{"compound": "orthorhombic B1 C1 Co1 Sc1", "space_group": "Pmm2", "system": "(3+3) SL", "method": "PBEsol", "calculated bandgap energy [eV]": 0.00}
{"compound": "orthorhombic Ag2 Ga1", "space_group": "Cmcm", "method": "r2SCAN+SOC", "calculated bandgap energy [eV]": 0.00}
{"compound": "BaSrMg2Si2", "space_group": "P4mm", "method": "HSE06", "calculated bandgap energy [eV]": 0.00}
{"compound": "trigonal Ag1 Al1 S2", "space_group": "P3m1", "lab value": "Ag1 Al1 S2 (I-42d): band gap 3.13 eV (single crystal, room-temperature gap)", "method": "DSH", "calculated bandgap energy [eV]": 3.09}
{"compound": "rutile SnO2", "space_group": "P42/mnm", "lab value": "band gap 3.5 eV (n-type electrode)", "method": "PBE0-1/3", "calculated bandgap energy [eV]": 4.42}
{"compound": "rhombohedral Al1 Au1 Cu1 Sc4 Zn1", "space_group": "R-3m", "system": "(2+2) SL", "method": "PBEsol", "calculated bandgap energy [eV]": 0.00}
{"compound": "TmAl3", "space_group": "Pm-3m", "method": "r2SCAN", "calculated bandgap energy [eV]": 0.00}
{"compound": "trigonal Au6 Cu1 In2 Pd1", "space_group": "P3m1", "system": "(2+2) SL", "method": "HSE06", "calculated bandgap energy [eV]": 0.00}